Q: What does revPBE+D3 give for Mg2Pb (Fm-3m)?
A: The V/N is 25.7 Å³/atom.
In the lab, it shows a volume of 26.62 Å³/atom (diffraction).

Q: What does r²SCAN give for CdI2-type titanium(IV) telluride?
A: The V/N is 28.8 Å³/atom.
As measured, TiTe2 (P-3m1) has a volume of 26.76 Å³/atom (diffraction).

Task: estimate the PBE0 result for rutile cobaltous fluoride.
Answer: V/N 11.8 Å³/atom
In experiments on it, the volume is 11.69 Å³/atom (diffraction).

Task: estimate the r2SCAN+U+rVV10 result for chalcanthite (CuSO4·5H2O).
Answer: V/N 8.3 Å³/atom
Experimentally, it has a volume of 8.72 Å³/atom (diffraction).